DFT results

Q: What does hybrid DFT (HSE06) give for L12 Pd$_{3}$Sn (-2% biaxial strain in the (001) plane)?
A: The volume is 16 Å³/atom.
Measurements on unstrained Pd3Sn (Pm-3m) find a volume of 15.61 Å³/atom (diffraction).

Q: What does rev-vdW-DF2 give for 1T-HfS$_{2}$ [P$\bar{3}$m1]?
A: The volume is 22 Å³/atom.